| crystal | symmetry | system | theory | result | lab value |
|---|---|---|---|---|---|
| wittichenite (Cu3BiS3) | - | based on the r2SCAN crystal structure | B3LYP | calculated Eg 2.12 eV | optical gap 1.4 eV (direct forbidden Tauc fit, optical absorption) |
| 2H-molybdenum diselenide | P63/mmc | - | revPBE+D3, Reuss's bound, as under hydrostatic pressure | bulk modulus B0 63 GPa | bulk modulus 45.7 GPa |
| orthorhombic lanthanum gallate | - | - | vdW-DF3-opt2 | a 5.525 Å; lattice parameter b 7.812 Å; unit-cell edge length c 5.532 Å | a = 3.875 Å (perovskite, on the paper's own axes) |
| rock salt cerium monosulfide | - | - | LDA | spin contribution to the Ce magnetic moment 0.00 μB | ordered moment 0.57 μB (for Ce) |
| cotunnite-type CaH2 | Pnma | - | HSEsol | volume per atom 11.5 Å3/atom | volume 12.23 Å³/atom (293 K, diffraction) |
| chalcopyrite manganese germanium diarsenide | - | based on the r2SCAN crystal structure | G₀W₀@r2SCAN with spin-orbit coupling | calculated Eg 1.48 eV | - |
| silver tungsten oxide | Pnn2 | - | r2SCAN | formation energy from the elements -1.38 eV atom⁻¹ | Ag2WO4 (phase not stated): formation enthalpy -221.2 kcal/mol (298 K) |
| CaC2-type potassium dioxide | - | - | vdW-DF-cx | formation energy from the elements -0.97 eV atom⁻¹ | formation enthalpy -284.9 kJ/mol (298.15 K) |
| orthorhombic germanium(IV) sulfide | Fdd2 | - | BEEF-vdW | formation energy from the elements -0.34 eV atom⁻¹ | GeS2 (phase not stated): formation enthalpy -125.4 kJ/mol (298 K) |
| manganese(II) orthosilicate | Pnma | - | LAK | volume per atom 11.7 Å3/atom | volume 11.61 Å³/atom (diffraction) |
| phenacite-type dilithium molybdate | - | - | PBEsol | P-wave velocity 4.62 km s⁻¹; transverse acoustic velocity 2.32 km s⁻¹; Debye temperature 321 K | - |
| YAu3 | Pmmn | - | LDA | volume per atom 18.6 Å3/atom | - |